Task: estimate the DFT-LDA result for gamma′-trinickel aluminide.
Answer: net magnetic moment μ 0.12 μB per atom
In experiments on it, the saturation moment per atom is 0.0563 μB (magnetization measurement).

Q: What does SCAN give for hexagonal lanthanum oxysulfide?
A: The average volume per atom is 19.7 Å³/atom.
As measured, it has a volume of 19.70 Å³/atom (diffraction).

Q: What does B3LYP give for PbO [P4/nmm] (remark: it relaxed far from the starting structure)?
A: The theoretical VBM–CBM gap is 3.10 eV.
When it is measured, the band gap is 1.9 eV (tetragonal alpha-PbO, optical measurement).

Q: What does r²SCAN+D3 give for Cr3Si-type AlMo3?
A: The average volume per atom is 14.9 Å³/atom.

Task: estimate the r²SCAN+rVV10 result for cubic potassium tantalum oxide (remark: the highest polar mode's).
Answer: zone-center TO phonon frequency 541 1/cm

Task: estimate the BEEF-vdW result for cristobalite-type boron phosphate.
Answer: enthalpy of formation -2.25 eV atom⁻¹

Task: estimate the HSE result for defect chalcopyrite zinc indium telluride.
Answer: theoretical smallest direct gap 1.71 eV
Measurements on ZnIn2Te4 (I-4) find a smallest direct gap of 1.87 eV (reflectivity).

Task: estimate the PBE+D3 result for LaRu4Sb12 [Im-3].
Answer: isotropic shear modulus 52.9 GPa, isotropic Young's modulus 136 GPa, isotropic transverse contraction ratio 0.285, C11 209 GPa, C12 53.9 GPa and C13 53.9 GPa
Measurements on it find a C11 of 167.6 GPa (single crystal, 77 K, ultrasound).

Task: estimate the r²SCAN+D4 result for Al2Mn3O12Si3 [Ia-3d].
Answer: C33 314 GPa, C44 93.1 GPa and C66 93.1 GPa
Measurements on Al2Mn3O12Si3 (Ia-3d) find a C44 of 95 GPa (295 K, Brillouin scattering).

Task: estimate the OFR2 result for HgTe [F-43m].
Answer: zone-center TO phonon frequency 106 1/cm
When it is measured, the zone-centre TO phonon is 116 cm⁻¹ (zincblende, 300 K).

Q: What does r²SCAN with independent particles and G0W0's gap give for zinc-blende aluminium phosphide (on the r2SCAN structure)?
A: The high-frequency dielectric constant is 7.04.
As measured, it has an electronic permittivity of 7.5 (300 K).

Task: estimate the rev-vdW-DF2 result for GeRu2Ti [Fm-3m].
Answer: enthalpy of formation -0.68 eV atom⁻¹

Q: What does RPBE give for inverse spinel NFO [Imma]?
A: The Ni spin moment is 1.43 μ_B and the Fe spin moment is 3.62 μ_B.
Measurements on NiFe2O4 (inverse spinel, Fd-3m) find an ordered moment of 2.22 μB (for Ni, neutron diffraction) and an ordered moment of 4.73 μB (for Fe, octahedral B site, neutron diffraction).

Q: What does AM05 give for rock-salt calcium selenide [Fm-3m]?
A: The C33 is 112 GPa, the C44 is 27.4 GPa and the C66 is 27.4 GPa.

Q: What does MS2 give for P12PrRu4 [Im-3]?
A: The isotropic shear modulus is 108 GPa, the isotropic Young's modulus is 269 GPa, the isotropic transverse contraction ratio is 0.247, the C11 is 314 GPa, the C12 is 108 GPa and the C13 is 108 GPa.

Q: What does HSE06+D3 give for wolframite indium tantalate [P2/c]?
A: The isotropic shear modulus is 79.7 GPa, the isotropic Young's modulus is 211 GPa, the isotropic transverse contraction ratio is 0.323, the C11 is 287 GPa, the C12 is 167 GPa and the C13 is 165 GPa.

Q: What does RPA give for MnP-type IrSi [Pnma] (on the r2SCAN structure)?
A: The atomization energy per atom is 6.50 eV atom⁻¹.

Task: estimate the revTPSS result for orthorhombic silicon diselenide (remark: it relaxed far from the starting structure).
Answer: enthalpy of formation -0.50 eV atom⁻¹
When it is measured, the formation enthalpy is -180 kJ/mol (298 K, thermochemical tables).

Q: What does BLYP give for gadolinium aluminate perovskite?
A: The Gd spin moment is 6.80 μ_B.
In the lab, GdAlO3 (Pnma) shows an ordered moment of 6.1 μB (for Gd, below 0.83 of the Néel temperature, neutron diffraction).

Q: What does revPBE+D3 give for tetragonal BiOCl [P4/nmm]?
A: The theoretical VBM–CBM gap is 2.74 eV.
Experimentally, BiOCl (P4/nmm) has a band gap of 3.19 eV (indirect).

Task: estimate the revPBE+D3 result for 6H-B Ba3NiO9Sb2 (remark: in its own antiferromagnetic order).
Answer: net magnetic moment μ 0.00 μB per atom

Q: What does BEEF-vdW give for Cs2Ge3Se8Zn [P2_12_12_1]?
A: The a-axis length is 7.780 Å, the b lattice parameter is 13.559 Å and the lattice constant c is 18.197 Å.
In experiments on it, a = 7.576, b = 12.619, c = 17.654 Å (293 K, diffraction, on the paper's own axes).

Task: estimate the HSE result for BaTi4O9 (barium tetratitanate) [Pmmn].
Answer: static dielectric constant ε_0 46.8
Experimentally, it has a static permittivity of 39.5 (ceramic, at 6 GHz).

Task: estimate the r²SCAN+rVV10 result for half-Heusler ZrNiSn [F-43m].
Answer: isotropic shear modulus 83.0 GPa, isotropic Young's modulus 207 GPa, isotropic transverse contraction ratio 0.246, C11 264 GPa, C12 71.3 GPa and C13 71.3 GPa
In experiments on it, the shear modulus is 75.1 GPa (half-Heusler, isotropic polycrystal, printed as c44, RUS), the Young's modulus is 241.1 GPa (half-Heusler, polycrystal, nanoindentation) and the Poisson's ratio is 0.262 (half-Heusler, polycrystal, PECS sintered).